Calculated properties

r²SCAN+rVV10 gives orthorhombic GeS (Pnma) (+3.6% shear strain between [100] and [010]) a hole effective mass (harmonic mean over directions) of 0.992 m₀, an E(ε) − E(0) of 2.031 meV atom⁻¹ and a shearing stress of 0.842 GPa. In experiments on unstrained GeS (orthorhombic layered, Pnma), the hole mass is 2.44 m_e (along c, 77 K, ARPES).

r²SCAN gives Sb3Al5PAs7 (Pm) a calculated electronic band gap of 0.0 eV.

PET-MAD-S 1.6 (machine-learned potential) gives PtAu4Mg4 (I4/mmm) an elastic constant C11 of 78.49 GPa, an elastic constant C12 of 105.2 GPa, an elastic constant C13 of 89.07 GPa, an elastic constant C33 of 119.1 GPa and an elastic constant C44 of 55.33 GPa.

DFT-LDA predicts that zinc-blende SiGe (F-43m) (-2.4% uniaxial strain along [001]) has an average volume per atom of 21 A^3/atom.